rhombohedral SrSi₂ [No. 166], (112̄0) slab, 3.9 Å film / DFT (PBEsol) (remark: doubtful) / density of states N(E) averaged over approximately EF ± 0.2 eV 0.307 states/eV per atom
beta-Ge₃N₄ [No. 176], (0001) slab, 4.7 Å film / DFT (PBEsol) (remark: doubtful: it includes the strain energy of another functional's geometry) / surface energy σ 2.18 J/m²
CdHgZnS3 [Imm2] / Stillinger-Weber (force field) (remark: without LO-TO splitting) / highest phonon wavenumber at q = 0 (without LO–TO splitting) 442 1/cm
thortveitite-type Mg₂P₂O₇, (1 1 0) slab, 5.0 Å film / MACE-MPA-0 (machine-learned potential) / surface energy σ 0.60 J/m²
rock-salt ErP / PBEsol+U (remark: doubtful) / density of states N(E) averaged over approximately EF ± 0.4 eV 1.965 states/eV per atom / spin polarization near the Fermi level -89.44 %
rhombohedral In₃AlO₆ [No. 146], mercury atom occupying an indium lattice site (HgIn) (site 3 of 3), 1 in 12 / rSCAN (remark: doubtful: it includes the strain energy of another functional's geometry) / substitutional energy 5.15 eV
tetragonal AlGaP₂ [No. 123], neutral phosphorus self-interstitial (Pᵢ), 32-atom cell / DFT (PBEsol) / largest host-atom relaxation distance 0.424 Å
trigonal HfReSi [No. 157], neutral silicon vacancy (VSi) (9-fold site), 27-atom cell, from the pure elements / DFT (PBEsol) / E_f 4.50 eV
Rb2Sn4Cl5Br5 [Cm] / PET-OMat-S (machine-learned potential) / Debye temperature ΘD from the average sound velocity 101.6 K
orthorhombic Li₂SbNbO₆ [No. 38], (0 1 0) slab, 10.0 Å film / DFT (PBEsol) / ionisation energy 7.56 eV
InGa2As3 [Cm] / GFN1-xTB (tight binding) / bulk modulus B 61 GPa
BiSbTe₃, neutral tellurium-on-antimony antisite defect (TeSb) in a sheet, 20-atom cell / DFT (PBEsol) (remark: doubtful) / total spin magnetic moment of the cell 0.333 μ_B / maximum site-projected spin moment 0.079 μ_B
monoclinic BiSb₃S₂Te₄ [No. 8] / PET-OMAD-S (machine-learned potential) (remark: without LO-TO splitting) / highest phonon wavenumber at q = 0 (without LO–TO splitting) 230 1/cm
BiSb3Se3Te3 [Cm], P substituting for Te (site 3 of 3), 1 in 9 / PBE+D3(BJ) (remark: doubtful) / total spin magnetic moment of the cell 0.358 μ_B / maximum site-projected spin moment 0.021 μ_B
trigonal BiSbI₆ [No. 149] / MACE-MPA-0+D3(BJ) (machine-learned potential) / E_form -0.77 eV atom⁻¹
1T-HfS₂ [No. 164], nanosheet, 5 layers / DFT-LDA / electron affinity 5.55 eV
cubic Mg₃CuO₄ [No. 221], iron atom occupying a magnesium lattice site (FeMg), 1 in 12 / DFT (PBEsol) / density of states N(E) averaged over approximately EF ± 0.4 eV 0.284 states/eV per atom / spin polarization near the Fermi level -39.88 % / maximum site-projected spin moment 3.820 μ_B
orthorhombic Ga₃Al₂P₂As₃ [No. 44] / DFT (PBE) / a-axis length 3.994 Å / lattice constant b 19.95 Å / length of lattice vector c 5.642 Å
CdZnS2 [R3m], (11-20) surface, 3.9 Å film / DFT-LDA / calculated Eg 2.53 eV
LaAuGe [P63mc], neutral La vacancy, 24-atom cell, from the pure elements / DFT (PBEsol) (remark: doubtful: it includes the strain energy of another functional's geometry) / E_f 4.86 eV
monoclinic ZrSn₃Se₇S [No. 8] / PBE+D3(BJ) / mixing energy relative to ZrSn₃Se₈ and ZrSn₃S₈ in the P3̄m1 structure -2.703 meV/atom
WSeTe, indium atom occupying a tungsten lattice site (InW) in a sheet, 1 in 12 / DFT (PBEsol) (remark: doubtful) / work function Φ 4.92 eV
monoclinic Ru₂Rh [No. 12], (0 0 1) slab, 6.1 Å film / r2SCAN meta-GGA / density of states N(E) averaged over approximately EF ± 0.2 eV 1.341 states/eV per atom
monoclinic AlBN₂ [No. 8] / HSE06@PBE / calculated largest gap near EF 3.140 eV / calculated highest occupied to lowest unoccupied eigenvalue gap 3.140 eV
Nb₂SC MAX phase / PET-MAD-S 1.6 (machine-learned potential) / average volume per atom 14.0 A^3/atom
hexagonal TiSSe [No. 186], nanosheet, 4 layers / DFT-LDA / density of states N(E) averaged over approximately EF ± 0.2 eV 0.276 states/eV per atom
PbSnO2 [Pmma], sheet, 2 layers / vdW-DF-cx / electron affinity 2.74 eV
tetragonal BAs [No. 119], carbon atom occupying a boron lattice site (CB), under -0.8% of biaxial strain in the (001) plane, 25% C / DFT (PBE) / calculated largest gap near EF 0.650 eV / calculated highest occupied to lowest unoccupied eigenvalue gap 0.000 eV; vs experiment: undoped BAs (cubic (zinc blende), F-43m): band gap 1.82 eV (single crystal, 300 K, UV-visible absorption)
tetragonal RuCuAl₄ [No. 97] / DFT (PBEsol) / average volume per atom 15.1 A^3/atom
HfTiGe2Si2 [F222], (110) surface, 6.5 Å film / MACE-MPA-0 (machine-learned potential) / surface energy σ 1.51 J/m²
tetragonal FeCoPtNi [No. 99], (1 1 0) slab, 7.3 Å film / PET-OMat-S (machine-learned potential) / surface energy σ 2.18 J/m²
diamond cubic Si [No. 227], (1 1 0) slab, 3.8 Å film, hydrogen-capped / rev-vdW-DF2 / calculated Eg 2.17 eV; vs experiment: bulk Si (cubic, Fd-3m): band gap 1.12 eV (298 K)